Simulation summary

- AuInTe2 (space group P21), (100) surface, 6.8 Å film: DFT-HSE06 computed direct gap Eg,dir 1.771 eV
- TeSe2 (space group #5), 2D sheet, 3 layers: DFT (LDA) computed direct gap Eg,dir 1.270 eV
- AgZnPS4 (space group I-4), (100) surface, 11.3 Å film: DFT-PBEsol computed direct gap Eg,dir 2.395 eV [expt.: bulk AgZnPS4 (Pna21): band gap = 2.76 eV (powder, optical gap)]
- GaAl2B2As5 (space group #160): rev-vdW-DF2 computed direct gap Eg,dir 0.262 eV
- HgPH3 (space group #11), 2D sheet, 3 layers: DFT-HSE06 computed direct gap Eg,dir 3.085 eV
- SrGeOSe2 (100) surface (space group #19), 4.6 Å film: HISS computed direct gap Eg,dir 3.809 eV [expt.: bulk SrGeOSe2 (P212121): band gap = 3.16 eV (UV-vis diffuse reflectance)]
- Ga2BN2P (100) surface (space group #44), 9.6 Å film: DFT-HSE06 computed direct gap Eg,dir 2.686 eV
- RbK2Bi (space group P-6m2): DFT-HSE06 computed direct gap Eg,dir 0.460 eV
- Mg2CdSe3 (space group #9): N12-SX computed direct gap Eg,dir 2.996 eV
- ordered AlP0.25As0.5Sb0.25 (100) surface (space group #121), 5.7 Å film: PBEsol+D3(BJ) computed direct gap Eg,dir 0.390 eV
- PbB2O3F2 (space group #157), 2D sheet, 1 layer: HSEsol computed direct gap Eg,dir 5.511 eV
- SrCaSb (space group #139): DFT-PBEsol (remark: doubtful: the gap is so narrow that the bands may be crossed or inverted) computed direct gap Eg,dir 0.213 eV
- Rb2MgFeH6 (space group P-3m1), (11-20) surface, 11.9 Å film: DFT-HSE06 computed direct gap Eg,dir 2.227 eV
- Sn4GeS5Se5 (space group Cm): HSE06+D3 computed direct gap Eg,dir 1.501 eV
- BaCdOS (space group #186): HISS computed direct gap Eg,dir 3.541 eV, direction-averaged hole mass mh (harmonic mean) 0.575 m_0
- InGa4AlSb6 (space group Cm): DFT-HSE06 computed direct gap Eg,dir 0.842 eV
- Ge2Sb2SeTe4 (010) surface (space group #8), 8.9 Å film: HSEsol computed direct gap Eg,dir 0.525 eV [expt.: Ge2Sb2SeTe4 (alloy, R-3m): band gap = 0.59 eV (film, FTIR reflectance and ellipsometry)]
- TlGaSe2 (space group I4/mcm), (100) surface, 11.9 Å film: MS1 computed direct gap Eg,dir 0.865 eV
- half-Heusler ZrPdGe (110) surface, 8.6 Å film: DFT-HSE06 computed direct gap Eg,dir 0.450 eV
- Cu2CdSiS2Se2 (110) surface (space group #42), 5.5 Å film: HISS computed direct gap Eg,dir 2.409 eV
- MgCd2ZnSe4 (space group P3m1), (11-20) surface, 10.5 Å film: DFT-HSE06 computed direct gap Eg,dir 2.636 eV
- NaSrAs (space group #216): revTPSS computed direct gap Eg,dir 1.569 eV
- CaAl2Si2-type BaMg2As2 (space group P-3m1), (11-20) surface, 11.2 Å film: HSE12s+SOC computed direct gap Eg,dir 1.688 eV
- Pb3S2Se (100) surface (space group #71), 4.2 Å film: DFT-r2SCAN computed direct gap Eg,dir 2.128 eV
- Sn2InSbTe5 (space group Cmc21), sheet, 2 layers: DFT-HSE06 computed direct gap Eg,dir 1.203 eV
- FeC6Sn2N6 (space group #147), 2D sheet, 1 layer: rev-vdW-DF2+U computed direct gap Eg,dir 4.101 eV
- Ag3PSe4 (100) surface (space group #31), 11.8 Å film: DFT-PBEsol computed direct gap Eg,dir 0.900 eV
- ordered Sc0.4In0.4Ga0.2N (space group #71): sX-LDA computed direct gap Eg,dir 1.795 eV
- KTlCl4 (101) surface (space group #88), 12.6 Å film: WC computed direct gap Eg,dir 2.190 eV
- BaAlSnH (space group P3m1), (11-20) surface, 4.6 Å film: HISS computed direct gap Eg,dir 1.147 eV
- CsBeF3 (space group P212121): DFT-r2SCAN computed direct gap Eg,dir 7.705 eV
- NbS3-I: r²SCAN+D3(BJ) computed direct gap Eg,dir 0.791 eV [expt.: NbS3 (type II, P21/m): band gap = 0.38 eV (Peierls gap 2Δ of the charge-density-wave state)]